## Ni₄ZrAs₂ (No. 136), (001)-oriented surface, thickness t = 9.3 Å
WC results
vacuum work function: 4.4 eV

## trigonal selenium (No. 152), substitutional Br dopant (BrSe), 1 out of 27
PBEsol+D3 results
calculated largest Eg near the Fermi energy: 0.351 eV
calculated occupied-unoccupied gap: 0.000 eV
experiment: undoped Se (hexagonal, P3121): band gap 1.74 eV (300 K)

## aluminum nitride (AlN), Pb incorporated on the Al sublattice (PbAl), 6.25% Pb-doped, under +1% (0001) epitaxial strain
revTPSS results
calculated largest Eg near the Fermi energy: 2.077 eV
calculated occupied-unoccupied gap: 0.064 eV
experiment: undoped AlN (wurtzite, P63mc): band gap 6.2 eV (300 K, direct)

## NiFeP (No. 189), neutral Fe-on-Ni antisite defect (FeNi), cell size N_atoms = 27
PBEsol results
near-Fermi-level density of states (DOS, window half-width ≈ 0.4 eV): 0.683 states/eV per atom
spin polarization ratio near the Fermi energy: -56.19 %
net spin magnetic moment per cell: 12.6 Bohr magnetons
max. atomic spin moment ms: 1.557 Bohr magnetons

## LiPdGa2 (Fm-3m), neutral Li vacancy, 32-atom cell
PBEsol results
near-Fermi-level density of states (DOS, window half-width ≈ 0.4 eV): 0.242 states/eV per atom

## ilmenite-type magnesium metastannate (No. 148), (0001)-oriented surface, thickness t = 18.8 Å
SCAN results
VBM depth below vacuum: 6.5 eV

## chalcopyrite silver indium selenide (No. 122)
PBE results
cell volume per atom: 29 Å^3/atom
experiment: volume 27.00 Å³/atom (diffraction)

## alpha-germanium telluride, (112̄0)-oriented surface, thickness t = 6.2 Å
HSE06@PBE results
calculated band gap Eg: 0.8 eV
experiment: bulk GeTe (R3m): optical gap 0.8 eV (crystalline, approximate absorption edge, probably Burstein-shifted above the true gap)

## AlAgSeTe (No. 5)
PBE results
calculated band gap Eg: 1.1 eV

## SnZrBa₂O₆ (No. 123), Sb incorporated on the Sn sublattice (SbSn), 1 out of 4
PBEsol results
remark: doubtful: it includes the strain energy of another functional's geometry
substitution energy: 1.5 eV

## Cu₄Pt, (001) slab, around 13 Å thick, {110} surface in the parent cubic setting
PBEsol results
near-Fermi-level density of states (DOS, window half-width ≈ 0.2 eV): 0.416 states/eV per atom

## TaTiGe₂ (No. 38), (010)-oriented surface, thickness t = 4.5 Å
LDA results
avg. NN distance rNN: 2.568 angstrom
film thickness (nucleus to nucleus): 2.769 angstrom
shortest interatomic distance d_min: 2.481 angstrom

## Sn₂TiSi₃O₁₂ (No. 3)
r²SCAN+rVV10 results
excess enthalpy over a mechanical mixture of P2 TiSiO₄ and P2 SnSiO₄: -4.259 meV atom⁻¹

## ordered Ga₀.₅Al₀.₅N (No. 8), neutral Ga vacancy (VGa) (site 1 of 3), cell size N_atoms = 36
PBE results
net spin magnetic moment per cell: 3 Bohr magnetons
max. atomic spin moment ms: 0.227 Bohr magnetons

## ZrAl₂O₅ (No. 63)
r²SCAN results
Debye temperature (elastic): 639.8 K

## CoIrSi₂ (No. 4), (100)-oriented surface, thickness t = 9.1 Å
PET-OMAD-S (machine-learned potential) results
surface energy γ: 2.3 J/m²